Simulation summary

wurtzite AlAs in P63mc was studied in GFN1-xTB (tight binding), where its volume equals 21.7 Å³/atom. Experiment gives AlAs (F-43m) a volume of 22.67 Å³/atom (diffraction). Within GGA-PBE, YLuO3 in R-3c is found to have a volume of 14.0 Å³/atom. SrPbHf2O6 in Pmm2, orthorhombic was studied in GGA-PBE, where its volume equals 14.4 Å³/atom. Bi2RuFeO6 in R3, rhombohedral (-1.2% biaxial strain in the (0001) plane) was studied in MACE-MPA-0 (machine-learned potential) (remark: not the ground state), where its volume equals 12.9 Å³/atom. Within MACE-MPA-0 (machine-learned potential), GaAlC in F-43m, cubic is found to have a volume of 13.3 Å³/atom. Within GGA-PBE, PbSiGe2 in Pmm2, orthorhombic (-0.8% uniaxial strain along [100]) is found to have a volume of 27.4 Å³/atom. In5AlN6 in R3, rhombohedral was studied in GGA-PBE, where its volume equals 15.0 Å³/atom. Within GGA-PBEsol, wurtzite ZnO is found to have a volume of 11.8 Å³/atom. As measured, it has a volume of 11.90 Å³/atom (293 K, diffraction).